DFT results

1. SrTiO2 [P4/mmm, tetragonal]: r²SCAN+U volume per atom 15.4 Å3/atom
2. KCN [P1]: DFT-r2SCAN enthalpy of formation -0.36 eV atom⁻¹ [experimental value: KCN (Fm-3m): formation enthalpy = -112.5 kJ/mol, or -0.3887 eV/atom (298 K)]
3. RhOSe [C2/c, monoclinic]: r²SCAN+rVV10 (remark: the magnetic order is undecided) net magnetization 0.09 μB/atom
4. Ag3Fe3Sc2O3F12 [R32, rhombohedral]: DFT-r2SCAN largest site-resolved magnetic moment 3.73 Bohr magnetons, μ_0M 0.00 T, energy change from FM to the most stable non-FM ordering -269 meV per magnetic atom
5. Sc4MnRuIn2 [P4/mmm, tetragonal], (101) facet: DFT-r2SCAN work function 3.80 eV
6. CoIBr [I212121]: r²SCAN+rVV10 volume per atom 31.9 Å3/atom
7. Tl10Sb9Te20 [I4/m, tetragonal]: r²SCAN+rVV10 net magnetization 0.00 μB/atom
8. La2BiS5 [P21/m]: r²SCAN+rVV10 volume per atom 24.7 Å3/atom
9. calcium scandate [Pnma, orthorhombic]: DFT-r2SCAN enthalpy of formation -3.69 eV atom⁻¹
10. SnNbO3 [P-1], no spin: r²SCAN+rVV10 volume per atom 14.5 Å3/atom
11. RhZrTe4 [Pmn2_1, orthorhombic]: r²SCAN+rVV10 calculated energy band gap 0.00 eV
12. Cm6NiSi2 [P-62m, hexagonal]: DFT-r2SCAN K_0 61 GPa
13. Ba2MoN2 [Ibam, orthorhombic]: DFT-r2SCAN density 5.30 g/cc, energy relative to the most stable decomposition products 327 meV atom⁻¹, energy of cohesion 4.40 eV atom⁻¹, density of states at the Fermi level 0.51 per eV per atom
14. NaAgSiF6 [P2_1/c, monoclinic]: DFT-r2SCAN volume per atom 12.9 Å3/atom
15. Fe3TaSe5 [C2, monoclinic]: r²SCAN+rVV10 calculated energy band gap 0.00 eV
16. BaCuScS3 [Cmcm, orthorhombic]: DFT-HSE06 calculated minimum direct band gap 2.00 eV, calculated energy gap including spin-orbit interaction 1.76 eV [experimental value: band gap = 2.06 eV (powder, diffuse reflection spectroscopy), optical gap = 2.06 eV (at an unstated temperature, by diffuse reflectance, on a powder)]
17. Zn3ZrO5 [Pc]: DFT-r2SCAN enthalpy of formation -2.17 eV atom⁻¹
18. Mn2NiSb [Pmn2_1, orthorhombic]: DFT-r2SCAN net magnetization 0.00 μB/atom
19. Co3NiPt5 [Cmcm, orthorhombic]: DFT-r2SCAN density 16.49 g/cc, energy relative to the most stable decomposition products -2 meV atom⁻¹, energy of cohesion 5.40 eV atom⁻¹, density of states at the Fermi level 0.67 per eV per atom
20. Bi4Se5 [C2/m, monoclinic]: r²SCAN+rVV10 density 7.54 g/cc, energy relative to the most stable decomposition products 162 meV atom⁻¹, energy of cohesion 2.88 eV atom⁻¹, density of states at the Fermi level 0.18 per eV per atom
21. Mn2Al3 [P4_132, cubic]: PBEsol+DMFT at 600 K with a fixed double counting, paramagnetic calculated paramagnetic-phase band gap from dynamical mean-field theory 0.0 eV, effective mass enhancement from dynamical mean-field theory 1.94, DMFT Sommerfeld coefficient C_el/T per formula unit 11.8 mJ/(mol K²), largest single-axis instantaneous local moment from dynamical mean-field theory 2.28 Bohr magnetons, largest PM-state long-lived site magnetic moment along one axis calculated with DMFT 1.00 Bohr magnetons [experimental value: Mn2Al3 (phase not stated): band gap = 0 eV (metallic, no gap)]
22. BaTcO3 [Pm-3m, cubic], u: 3.0, double counting: following, bands: r2scan, kelvin: 600: r²SCAN+DMFT at 600 K with U = 3 eV, paramagnetic largest PM-state long-lived site magnetic moment along one axis calculated with DMFT 2.34 Bohr magnetons, largest single-axis instantaneous local moment from dynamical mean-field theory 2.64 Bohr magnetons
23. cyclododecasulfur (sulphur): r²SCAN+D4 G-modulus 4 GPa, modulus of elasticity in tension 12 GPa [experimental value: S (Fddd): Young's modulus = 19.4 GPa; S (orthorhombic, Fddd): shear modulus = 5.3 GPa (single crystal, 298 K, isotropic aggregate value)]
24. Zr6AlGe [P-6m2, hexagonal]: DFT-r2SCAN net magnetization 0.00 μB/atom